Calculated properties

1. CaCd2 (Fd-3m): DFT (r2SCAN) ΔHf -0.4 eV atom⁻¹
2. rhombohedral InNi3PbS2 (#166): DFT (r2SCAN) ΔHf -0.4 eV atom⁻¹
3. tetragonal Li2P2Ru (#127): DFT (r2SCAN) ΔHf -0.7 eV atom⁻¹
4. CaSiBr (P-6m2): r2SCAN+rVV10 ΔHf -1.3 eV atom⁻¹
5. wollastonite-type CaGeO3: DFT (r2SCAN) ΔHf -2.5 eV atom⁻¹; vs measured: formation enthalpy = -1280 kJ/mol (298 K, thermochemical tables)
6. SrPb2O3 (P213): DFT (r2SCAN) ΔHf -1.7 eV atom⁻¹
7. α-NaFeO2-type HfN2Sr: hybrid DFT (HSE06) ΔHf -1.4 eV atom⁻¹
8. hexagonal F3La (#176): DFT (r2SCAN) ΔHf -4.5 eV atom⁻¹; vs measured: F3La (hexagonal, P-3c1): formation enthalpy = -1700 kJ/mol (298 K)
9. tetragonal CsHSb2Ti2 (#123): DFT (PBEsol) ΔHf -0.5 eV atom⁻¹
10. hexagonal ArCl3Zr (#194): r2SCAN+rVV10 ΔHf -1.7 eV atom⁻¹
11. Cs3Li2GeAs3 (R32): r2SCAN+rVV10 ΔHf -0.6 eV atom⁻¹
12. RbGdCl4 (P2/c): r2SCAN+rVV10 ΔHf -2.5 eV atom⁻¹
13. tetragonal CsCuF4 (#123): r2SCAN+rVV10 ΔHf -2.2 eV atom⁻¹
14. Ta2MoTc (Fm-3m): DFT (PBE) ΔHf -0.3 eV atom⁻¹
15. tetragonal F8HfLi2Sr (#82): DFT (r2SCAN) ΔHf -3.8 eV atom⁻¹
16. hexagonal CaCdPt (#189): DFT (r2SCAN) ΔHf -0.8 eV atom⁻¹
17. orthorhombic LuS3Sc (#44): r2SCAN+rVV10 ΔHf -2.3 eV atom⁻¹
18. L10 AuCu (#123): DFT (PBEsol) ΔHf -0.1 eV atom⁻¹; vs measured: formation enthalpy = -18 kJ/mol (at 320 K, by liquid tin solution calorimetry)
19. tetragonal Ir2LiTi (#123): DFT (r2SCAN) ΔHf -0.6 eV atom⁻¹
20. monoclinic HNaO (#14): r2SCAN+rVV10 ΔHf -1.5 eV atom⁻¹; vs measured: HNaO (Cmcm): formation enthalpy = -425.8 kJ/mol (powder, 298.15 K, solution calorimetry in water)
21. cubic RuSnTi (#216): DFT (PBE) ΔHf -0.2 eV atom⁻¹
22. monoclinic Cs3F7Pb2 (#15): DFT (r2SCAN) ΔHf -2.7 eV atom⁻¹
23. monoclinic AsGe2S2 (#12): r2SCAN+D4 ΔHf -0.2 eV atom⁻¹
24. monoclinic CO4V (#12): r2SCAN+D4 ΔHf -1.9 eV atom⁻¹
25. cubic Fe3IrN (#221): DFT (PBE) ΔHf 0.0 eV atom⁻¹
26. TiOF2 (Pm): hybrid DFT (HSE06) ΔHf -3.4 eV atom⁻¹
27. tetragonal CeGeO4 (#141): DFT (r2SCAN) ΔHf -2.7 eV atom⁻¹
28. monoclinic I3Tl (#12): DFT (r2SCAN) ΔHf -0.4 eV atom⁻¹
29. tetragonal BeF5Na3 (#130): DFT (r2SCAN) ΔHf -3.2 eV atom⁻¹
30. tetragonal LiNbPd6 (#123): DFT (r2SCAN) ΔHf -0.4 eV atom⁻¹
31. hexagonal O13Rb2W4 (#168), no spin: DFT (r2SCAN) ΔHf -2.4 eV atom⁻¹
32. tetragonal Cl8N4P4 (#121): r2SCAN+D4 ΔHf -0.7 eV atom⁻¹; vs measured: P3N3Cl6 (Pnma): formation enthalpy = -194.1 kcal/mol (298 K)